DFT results

| compound | symmetry | case | method | remark | result | experiment |
|---|---|---|---|---|---|---|
| SrScAu2Ga2 | No. 164 | at the lattice parameters of SrYAu2Ga2 | MACE-MPA-0 (machine-learned potential) | - | lowest optical phonon at the zone centre (negative if imaginary) 48.23 cm⁻¹ | - |
| CuAu-ordered Ga0.5Al0.5As | - | external pressure of 2 GPa | DFT (LDA) | - | calculated smallest direct gap 1.031 eV | - |
| NbV2 | I41/amd | - | HISS | - | volume 15 Å³/atom | - |
| Hf2TaNb3C4 | No. 5 | - | DFT-r2SCAN | - | mean distance from Nb to its 4 nearest neighbours 2.189 Å; mean distance from Ta to its 4 nearest neighbours 2.173 Å | - |
| C15 ZrCo2 | Fd-3m | - | vdW-DF-cx | - | density of states within about 0.2 eV of the Fermi level 1.240 states/eV per atom | - |
| RhAu2Zn3 | No. 123 | at the lattice parameters of RhNi2Zn3 | DFT-HSE06 | - | calculated band gap 0.0 eV | - |
| MoCu5 | No. 65 | at the lattice parameters of MoNi5 | AM05 | - | density of states within about 0.2 eV of the Fermi level 0.940 states/eV per atom | - |
| AgZnGaSe3 | No. 8 | - | DFT-PBEsol | without LO-TO splitting | highest zone-center phonon frequency 262 cm-1 | - |
| Rb2OsO2F4 | C2/m | - | DFT (LDA) | - | mean electron effective mass 3.98 m_e | - |
| LiHS (lithium hydrosulfide) | No. 40 | - | DFT-HSE06 | - | volume 16 Å³/atom | volume 15.90 Å³/atom (diffraction) |
| Mg2Hg2SSe3 | No. 156 | - | DFT-HSE06 | - | calculated smallest direct gap 1.027 eV; hole mass (harmonic mean over directions) 0.321 m_e | - |
| Y3Rh2In | No. 123 | - | DFT-r2SCAN | - | density of states within about 0.2 eV of the Fermi level 0.442 states/eV per atom; Drude plasma energy (mean over directions) 4.090 eV; Drude plasma energy (in the basal plane) 4.160 eV; Drude plasma energy (along c) 3.947 eV; resistivity times mean free path, ρλ (mean over directions) 16.97 10⁻¹⁶ Ω m²; resistivity times mean free path, ρλ (in the basal plane) 16.04 10⁻¹⁶ Ω m² | - |
| HfAuAl | No. 187 | - | RPA@r2SCAN | - | formation energy -0.5 eV/atom | - |
| MgAs2O6 | No. 162 | - | DFT-PBEsol | - | calculated smallest direct gap 3.307 eV | - |
| Ti2W3 | No. 166 | - | OFR2 | - | calculated band gap 0.0 eV | - |
| GaSBr | No. 31 | - | MACE-MPA-0+D3(BJ) (machine-learned potential) | - | bulk modulus 17 GPa | - |
| Ga3AlAsP3 | Pmm2 | - | DFT (LDA) | - | formation energy -0.4 eV/atom | - |
| Sn2WMoSe8 | No. 156 | - | r2SCAN+SOC | doubtful: it includes the strain energy of another functional's geometry | formation energy -0.3 eV/atom | - |
| TePI | No. 156 | - | r2SCAN+rVV10 | doubtful | mean electron effective mass 0.23 m_e | - |
| Ag4ICl3 | Pm-3m | - | DFT-r2SCAN | doubtful: the cell and its end members may not have kept one structure | energy of mixing from AgCl and AgI in the Fm-3m structure 19.07 meV/atom | - |
| InTeS | No. 63 | external pressure of 1.5 GPa | HISS | - | volume 25 Å³/atom | - |
| Bi3InS6 | R3m | +1.5% biaxial strain in the (0001) plane | r2SCAN+D3(BJ) | - | lowest optical phonon at the zone centre (negative if imaginary) 17.75 cm⁻¹ | - |
| Hg4Mg3Se2Te5 | No. 160 | - | DFT-PBEsol | - | volume 32 Å³/atom | - |
| chalcopyrite MgSiP2 | I-42d | -2.25% uniaxial strain along [001], other dimensions held | DD-r2SCANH | - | calculated smallest direct gap 2.009 eV | unstrained MgSiP2 (chalcopyrite, I-42d): band gap 2.34 eV (UV-vis-NIR transmittance) |